{"compound": "CsMgBr3", "space_group": "P63/mmc", "system": "neutral Cs vacancy, 30-atom cell, from the pure elements", "method": "LDA", "remark": "doubtful: it includes the strain energy of another functional's geometry", "defect formation enthalpy ΔHf [eV]": 5.5}
{"compound": "AlGa2In3P6", "space_group": "Pm", "system": "Va(Ga)⁰ (site 2 of 2), 24-atom cell, from the pure elements", "method": "GGA-PBEsol", "defect formation enthalpy ΔHf [eV]": 4.4}
{"compound": "VTeI", "space_group": "P21/m", "system": "two-dimensional crystal, 2 layers", "method": "rSCAN", "net magnetic moment μ [μ_B/atom]": 0.7}
{"compound": "ZrSr6O8", "space_group": "Fm-3m", "method": "GGA-PBEsol", "mean high-frequency relative permittivity": 3.698, "long-wavelength refractive index n∞ averaged over polarisation directions": 1.923, "extraordinary minus ordinary refractive index": 0.000}
{"compound": "Al5Ag2Sr", "space_group": "Immm", "system": "Mg(Ag), 1 in 8", "method": "r²SCAN", "unit-cell parameter a [angstrom]": 4.184, "b-axis length [angstrom]": 7.507, "c [angstrom]": 10.22, "mean distance between the dopant and its 7 nearest neighbours [angstrom]": 2.774, "relative change in volume per atom [%]": 1.216}
{"compound": "Cs2KI3", "space_group": "P-3m1", "system": "(11-20) surface, 10.5 Å film", "method": "rVV10", "ionization energy [eV]": 5.3}
{"compound": "ZnHg2Te3", "space_group": "Cc", "method": "HSE06", "average volume per atom [A^3/atom]": 33}
{"compound": "Ti3Sr4O10", "space_group": "I4/mmm", "experiment": "Ti3Sr4O10 (I4/mmm): band gap = 3.39 eV (film, 49.3 nm, in the basal plane, ellipsometry and reflectivity)", "method": "HSE06", "calculated maximum gap around the Fermi energy [eV]": 3.304, "calculated HOMO-LUMO energy gap ΔEHL [eV]": 3.304}
{"compound": "InCuAgPd2", "space_group": "R3m", "method": "PET-OMAD-S (machine-learned potential)", "average volume per atom [A^3/atom]": 16}
{"compound": "Ba2AgCu", "space_group": "P21/m", "method": "LDA", "remark": "doubtful: it includes the strain energy of another functional's geometry", "formation energy [eV per atom]": 0.0}
{"compound": "VRh", "space_group": "Cmmm", "system": "(100) surface, 8.6 Å film", "method": "HSE06", "electronic density of states near the Fermi level (within about 0.2 eV) [states/eV per atom]": 0.652}
{"compound": "GaPdZr2", "space_group": "P4/mmm", "method": "r²SCAN", "unit-cell parameter a [angstrom]": 3.062, "c [angstrom]": 7.826, "D_calc [g cm⁻³]": 8.117, "average nearest-neighbor distance [angstrom]": 2.914, "minimum distance between any two atoms [angstrom]": 2.911}
{"compound": "Sr2H3NO6", "space_group": "P-62m", "method": "HSE06", "calculated maximum gap around the Fermi energy [eV]": 4.969, "calculated HOMO-LUMO energy gap ΔEHL [eV]": 4.969}
{"compound": "Zn5Ag4", "space_group": "I4/mmm", "method": "PET-OMat-S (machine-learned potential)", "isotropic shear modulus μ (Hill approximation) [GPa]": 17.20, "Hill Young's modulus EH [GPa]": 48.32, "c11 [GPa]": 126.5, "c12 [GPa]": 48.47, "c13 [GPa]": 79.39, "c33 [GPa]": 95.74}
{"compound": "Mn2MgCl6", "space_group": "C2/m", "system": "Va(Cl)⁰ (next to 3 Mn), 36-atom cell", "method": "r²SCAN", "remark": "not the ground state", "total spin moment ms of the cell [μ_B]": 39, "largest local spin magnetic moment μ_spin [μ_B]": 4.571}
{"compound": "ordered KInAs0.5P0.5", "space_group": "P-1", "method": "GGA-PBEsol", "remark": "doubtful: it relaxed to a cell whose proportions differ from the given one's by over 8%", "formation energy [eV per atom]": -0.4}
{"compound": "Zr3GeO", "space_group": "Cmcm", "system": "(110) surface, 10.1 Å film", "method": "r²SCAN", "work function Φ [eV]": 3.6}
{"compound": "MgCdSSe", "space_group": "Cm", "method": "LDA", "me* [m_e]": 0.14}
{"compound": "Bi6LaCa", "space_group": "P4/mmm", "system": "Va(Bi)⁰ (next to 8 Bi, 2 Ca and 2 La), 32-atom cell, from the pure elements", "method": "HSE06", "remark": "doubtful: it includes the strain energy of another functional's geometry", "defect formation enthalpy ΔHf [eV]": 0.4}
{"compound": "zinc silicate (Zn2SiO4)", "space_group": "I-42d", "system": "Au(Si), 1 in 4", "experiment": "undoped Zn2SiO4 (willemite, R-3): band gap = 5.4 eV", "method": "TPSSh", "calculated maximum gap around the Fermi energy [eV]": 1.161, "calculated HOMO-LUMO energy gap ΔEHL [eV]": 0.987, "total spin moment ms of the cell [μ_B]": 1, "largest local spin magnetic moment μ_spin [μ_B]": 0.284}
{"compound": "calcium nitride chloride (Ca2NCl)", "space_group": "P63/mmc", "system": "Va(N)⁰, 32-atom cell", "method": "r²SCAN", "remark": "doubtful", "total spin moment ms of the cell [μ_B]": 0.333, "largest local spin magnetic moment μ_spin [μ_B]": 0.013}
{"compound": "CuPrSb2", "space_group": "P4/nmm", "method": "GGA-PBEsol", "electronic density of states near the Fermi level (within about 0.2 eV) [states/eV per atom]": 2.502, "spin polarization near EF [%]": 85.66, "largest local spin magnetic moment μ_spin [μ_B]": 1.909}
{"compound": "ordered Ga0.2Al0.8Sb", "space_group": "I-4m2", "method": "r²SCAN", "average volume per atom [A^3/atom]": 29}
{"compound": "Mg3Ca4", "space_group": "R-3", "system": "Ca(Mg)⁰, 28-atom cell, Ca-rich", "method": "AM05", "remark": "doubtful: it includes the strain energy of another functional's geometry", "defect formation enthalpy ΔHf [eV]": 0.2}
{"compound": "Bi2S3O12", "space_group": "C2/c", "system": "Ti(Bi), 1 in 4", "method": "GGA-PBEsol", "remark": "doubtful: differences from other cells or methods may come from unequal k-meshes, smearings or other settings", "largest local spin magnetic moment μ_spin [μ_B]": 0.761}
{"compound": "IrRuMo4W2", "space_group": "Pmmm", "method": "PET-OMat-S (machine-learned potential)", "isotropic shear modulus μ (Hill approximation) [GPa]": 100.0, "Hill Young's modulus EH [GPa]": 267.0, "Poisson's ratio (Voigt–Reuss–Hill average)": 0.334, "longitudinal sound velocity vl (polycrystalline) [km/s]": 5.369, "S-wave velocity of the polycrystalline material [km/s]": 2.678, "ΘD (elastic) [K]": 358.4}
{"compound": "silver indium selenide (AgInSe2)", "space_group": "R-3m", "system": "Tl(In), 1 in 7", "method": "HSE06", "calculated HOMO-LUMO energy gap ΔEHL [eV]": 0.151}
{"compound": "Cu4Pd7Ti", "space_group": "P-3m1", "method": "PBEsol+DMFT", "maximum long-time d-shell magnetic moment in the paramagnetic phase [μ_B]": 0.180, "largest equal-time local magnetic moment of any d shell [μ_B]": 1.570, "m*/m_band": 1.076}
{"compound": "strontium orthovanadate (Sr3V2O8)", "space_group": "R-3m", "system": "Cu(V), 1 in 4", "experiment": "undoped Sr3V2O8 (R-3m): band gap = 3.45 eV (powder, 295 K, UV-visible diffuse reflectance)", "method": "HSE06", "remark": "doubtful: the moment doesn't fit the electron count, so bands are partly filled on this k-mesh", "calculated maximum gap around the Fermi energy [eV]": 2.748, "calculated HOMO-LUMO energy gap ΔEHL [eV]": 0.000, "total spin moment ms of the cell [μ_B]": 1.5, "largest local spin magnetic moment μ_spin [μ_B]": 0.697}
{"compound": "cinnabar (mercury sulfide)", "space_group": "P3221", "system": "P(S), 1 in 12", "method": "LDA", "remark": "doubtful: the moment doesn't fit the electron count, so bands are partly filled on this k-mesh", "total spin moment ms of the cell [μ_B]": 0.777, "largest local spin magnetic moment μ_spin [μ_B]": 0.380}
{"compound": "Heusler YAu2In", "space_group": "Fm-3m", "experiment": "a = 6.893 Å (Heusler type, 298 K, cubic cell doubled relative to CsCl cell)", "method": "r²SCAN", "unit-cell parameter a [angstrom]": 6.951, "D_calc [g cm⁻³]": 11.82, "average nearest-neighbor distance [angstrom]": 3.010, "minimum distance between any two atoms [angstrom]": 3.010}
{"compound": "MoNbZr6C8", "space_group": "C2/m", "system": "S(C) (site 2 of 4), 1 in 24", "method": "GGA-PBEsol", "remark": "doubtful: the cell's symmetry or starting geometry may have kept it from a lower structure", "ΔE_sub [eV]": -1.1}